Compound, Space group, experiment, Functional, Volume per atom [Å³ per atom]
O12 Pb4 Pt1 Ti3, No. 161, -, r2SCAN, 12.5
B4 Ir4 Th1, No. 86, -, r2SCAN, 13.1
Ba1 I4 Li2, No. 97, -, r²SCAN+rVV10, 36.4
muriate of potash, -, volume 30.94 Å³/atom (diffraction), r²SCAN+rVV10, 30.3
O5 Te1 Tl1 V1, No. 33, -, r2SCAN, 15.6
Eu2H3I, P-3m1, -, r2SCAN, 18.5
ScInO3, R3c, -, r2SCAN, 12.2
elpasolite-type Cs2AgInF6, -, -, r2SCAN, 18.6
Na2WO4, Fd-3m, "volume 13.59 Å³/atom (298 K, diffraction)", PBEsol, 13.5
Ge1 Hf1 Te1, No. 129, volume 21.22 Å³/atom (diffraction), r2SCAN, 23.8
zinc-blende beryllium sulphide, -, -, r2SCAN, 14.4
Cu2 Mg1, No. 227, volume 14.42 Å³/atom (diffraction), PBE, 14.6